trigonal Ta₃ZrW₂C₃ (tantalum zirconium tungsten carbide) (P3m1) by HISS -> atomic volume 13.6 Å3/atom
monoclinic lanthanum orthoniobate (P2/c) by LDA -> atomic volume 13.2 Å3/atom [lab value: LaNbO4 (C2/c): volume 13.95 Å³/atom (diffraction)]